Simulation summary

crystal, symmetry, case, functional, remark, result, expt.
ordered Al0.5Ga0.5N, #156, using the AlInN2 cell parameters, AM05, -, mean electronic relative permittivity 6.036; long-wavelength refractive index (mean over directions) 2.457, "Al0.5Ga0.5N (alloy, P63mc): electronic permittivity 4.4 (film, in the basal plane, infrared ellipsometry)"
ordered Mg0.6Zn0.4Se, #139, -, MACE-MPA-0+D3(BJ) (machine-learned potential), without LO-TO splitting, highest zone-center phonon 268 cm⁻¹, -
half-Heusler LaPtBi, -, -, PBEsol, without LO-TO splitting, highest zone-center phonon 135 cm⁻¹, -
ilmenite LiNbO3, -, +2.4% (10-10) biaxial strain, PBEsol, doubtful, electron effective mass 1.83 electron masses, -
Hf2Zr2SnS10, #166, -, PBEsol, -, calculated band gap 0.00 eV, -
KScZr2O6, Amm2, -, PBE, -, hole mass (harmonic mean over directions) 1.865 m_e, -
Pd3Cd3As2, #6, using the Pd3Cd3Sb2 cell parameters, PBEsol, -, mean distance to the nearest neighbour 2.686 Å; mean distance from the As site to its first shell of neighbours 2.903 Å, -
Mg3Zn2O5, C2/m, -1.6% biaxial strain in the (001) plane, PBE+D4, doubtful, hole mass (harmonic mean over directions) 1.025 m_e, -
ordered Sn0.5Ge0.5, #53, +1% (001) biaxial strain, WC, -, volume 29.4 Å³ per atom, -
ordered Si0.5Ge0.5O2, #65, -, MACE-MPA-0 (machine-learned potential), -, volume 8.9 Å³ per atom, -
MgGeNP, #156, -, PBEsol, -, electron effective mass 0.30 electron masses, -
Cu2GaAlO4, #164, +3% (0001) biaxial strain, PBE, -, lowest optical phonon at the zone centre (negative if imaginary) 61.16 cm⁻¹, -
rock-salt AgCl, Fm-3m, +3% uniaxial strain along [001], r²SCAN+D4, -, "energy relative to the unstrained cell 2.485 meV/atom; uniaxial stress, positive in tension 1.229 GPa", -
Sr2Mn3In4Pb, #115, -, PBE, -, lattice constant a 4.608 Å; lattice constant c 12.60 Å, -
Li2AgSb, #225, -, LDA, -, volume 16.1 Å³ per atom, Li2AgSb (F-43m): volume 17.83 Å³/atom (diffraction)
ordered Sn0.5Si0.5C, #160, -, PBEsol, -, formation energy 0.39 eV per atom, -
HfVN2, #187, -, LDA, doubtful, mean Fermi velocity 3.478 10⁵ m/s, -
NaLaPb2O6, I-42m, -, rev-vdW-DF2, doubtful: it includes the strain energy of another functional's geometry, formation energy -1.73 eV per atom, -
RbAu3PI, #156, under +3% shear between [11-20] and [0001], PBEsol, doubtful, shortest distance from I to its first shell of neighbours 2.790 Å; longest distance from I to its first shell of neighbours 2.836 Å, -
ZrSnC2, #115, -, PBE+SOC, -, electron effective mass 0.31 electron masses, -
CuGaCl4, #10, -, HSEsol, -, calculated smallest direct gap 2.263 eV, -
CdS, P63mc, on the lattice of CdSe, LDA, -, electron effective mass 0.08 electron masses, unstrained CdS (P63mc): electron mass 0.2 m_e (at Γ)
ordered Ga0.25Al0.75N, #8, -1.5% biaxial (001) strain at constant perpendicular cell length, PBE, -, hole mass (harmonic mean over directions) 0.694 m_e, -
Mo6CoCu, #200, -, MACE-MPA-0 (machine-learned potential), -, volume 14.9 Å³ per atom, -